Computed values

Formula & Space group & System & Functional & Remark & Result & measured \\
\hline
BaSrPtZn intermetallic & R3m, #160 & - & DFT (PBEsol) & - & energy of formation -0.5 eV per atom & - \\
PtSBr2 & P21/m & +2% biaxial strain in the (100) plane, other dimensions held & r2SCAN+rVV10 & without LO-TO splitting & top optical phonon 386 cm⁻¹ & - \\
Sc4Se4TeS & C2/m, #12 & - & DFT (PBEsol) & doubtful & mean electronic relative permittivity 11.41; long-wavelength refractive index (mean over directions) 3.379 & - \\
Zn2PBr & I-42d, #122 & - & DFT (r2SCAN) & without LO-TO splitting & top optical phonon 413 cm⁻¹ & - \\
LaAuGa2 intermetallic & R-3m, #166 & (0001) in-plane biaxial strain of -1.5% & DFT (r2SCAN) & - & strain normal to the (0001) plane 1.657 % & - \\
Ga2B5As2Sb5 & R3m, #160 & - & hybrid DFT (HSE06) & - & energy of formation 0.3 eV per atom & - \\
Pt3Ni3Ge2Si & P-62m, #189 & - & SCAN & - & density of states within about 0.2 eV of the Fermi level 0.268 states/eV per atom & - \\
CdHgZn4S2Te4 & C222 & - & DFT (LDA) & doubtful: it includes the strain energy of another functional's geometry & energy of formation -0.4 eV per atom & - \\
thallium metaniobate & R3m, #160 & - & DFT (PBEsol) & - & energy of formation -2.1 eV per atom & - \\
boron subphosphide & R-3m, #166 & - & DFT (r2SCAN) & - & mean electron mass 0.36 electron masses & - \\
Sc2Te2O6ClF & Pm, #6 & - & DFT (LDA) & - & computed band gap 3.2 eV & - \\
Hf2BC & Amm2, #38 & - & DFT (PBEsol) & - & volume 12 Å³ per atom & - \\
PtCuNi2 intermetallic & P4/mmm, #123 & - & WC & doubtful: it includes the strain energy of another functional's geometry & energy of mixing from PtNi3 and PtCu3 in the Pm-3m structure 34.39 meV/atom & - \\
HfV2SSe5 & P3m1, #156 & - & rVV10 & - & volume 22 Å³ per atom & - \\
TaNO & C2/m & -3% uniaxial strain along [001] & DFT (PBEsol) & - & lowest optical phonon at the zone centre (negative if imaginary) 52.92 cm⁻¹; mean electronic relative permittivity 7.562; long-wavelength refractive index (mean over directions) 2.750 & - \\
strontium palladium arsenide (SrPd2As2) & Fmmm, #69 & - & PET-OMAD-S (machine-learned potential) & - & shear modulus (Hill average) 33.15 GPa; Young's modulus (Hill average) 88.04 GPa; Poisson's ratio (Hill average) 0.328; longitudinal speed of sound in a polycrystal 4.105 km/s; transverse speed of sound in a polycrystal 2.078 km/s; elastic Debye temperature 257.7 K & SrPd2As2 (ThCr2Si2-type, collapsed tetragonal, I4/mmm): Debye temperature = 298 K (single crystal, calorimetric, low-temperature heat capacity) \\